{"formula": "Co3Ti3SbTe3", "sg": "R3m", "xc": "r2SCAN+rVV10", "average volume per atom [Å³/atom]": 19.5}
{"formula": "Sc2Au2Tl", "sg": "P4/mbm", "xc": "r²SCAN", "average volume per atom [Å³/atom]": 20.6}
{"formula": "AuTa5AsN3", "sg": "P3m1", "case": "ISPIN = 1", "xc": "r²SCAN", "average volume per atom [Å³/atom]": 13.3}
{"formula": "Fe3Sn2Sb", "sg": "P6/mmm", "xc": "PBE", "average volume per atom [Å³/atom]": 18.3}
{"formula": "BaPdSe", "sg": "P63/mmc", "xc": "PBE", "average volume per atom [Å³/atom]": 26.1}
{"formula": "CsFeCrO4", "sg": "I-4", "xc": "PBE", "average volume per atom [Å³/atom]": 20.2}
{"formula": "Ta2GaC", "sg": "R3m", "xc": "r²SCAN", "average volume per atom [Å³/atom]": 14.1}
{"formula": "potassium iron disulfide", "sg": "C2", "xc": "r²SCAN", "average volume per atom [Å³/atom]": 26.3, "measured": "KFeS2 (C2/c): volume = 24.80 Å³/atom (diffraction)"}
{"formula": "Y2CoAlO6", "sg": "P21/c", "xc": "PBE", "average volume per atom [Å³/atom]": 10.4}
{"formula": "CuMnF6", "sg": "I4/mmm", "xc": "r²SCAN", "average volume per atom [Å³/atom]": 13.6}
{"formula": "ScMnNi2", "sg": "Fm-3m", "xc": "r²SCAN", "average volume per atom [Å³/atom]": 14.0}
{"formula": "CsLaAuSb", "sg": "R3m", "xc": "r2SCAN+rVV10", "average volume per atom [Å³/atom]": 40.5}
{"formula": "HgZn2F6", "sg": "C2/m", "xc": "HSE06", "average volume per atom [Å³/atom]": 14.0}
{"formula": "C2NSCl2F", "sg": "P212121", "xc": "r2SCAN+D4", "average volume per atom [Å³/atom]": 19.8, "measured": "volume = 20.56 Å³/atom (193 K, diffraction)"}
{"formula": "dichromium carbide", "sg": "Pnnm", "xc": "PBE", "average volume per atom [Å³/atom]": 9.8}
{"formula": "Sr(BF4)F", "sg": "P21", "xc": "r²SCAN", "average volume per atom [Å³/atom]": 15.3}
{"formula": "Cs2CuMnF6", "sg": "I4/mmm", "xc": "r2SCAN+rVV10", "average volume per atom [Å³/atom]": 15.4}
{"formula": "Li4CaAs2", "sg": "R-3m", "xc": "r²SCAN", "average volume per atom [Å³/atom]": 17.9}
{"formula": "PtGeTe", "sg": "P213", "xc": "r2SCAN+rVV10", "average volume per atom [Å³/atom]": 20.6}
{"formula": "orthorhombic AISe", "xc": "PBE", "average volume per atom [Å³/atom]": 29.0, "measured": "AgInSe2 (I-42d): volume = 27.00 Å³/atom (diffraction)"}
{"formula": "PtIn4Te2", "sg": "I4/mcm", "xc": "r²SCAN", "average volume per atom [Å³/atom]": 26.4}
{"formula": "BOF", "sg": "Cmc21", "xc": "HSE06+D3", "average volume per atom [Å³/atom]": 12.7}
{"formula": "LiBa2As", "sg": "P63/mmc", "xc": "PBE", "average volume per atom [Å³/atom]": 38.7}
{"formula": "K2LiAlF6", "sg": "R-3m", "xc": "PBE", "average volume per atom [Å³/atom]": 13.2, "measured": "volume = 12.56 Å³/atom (diffraction)"}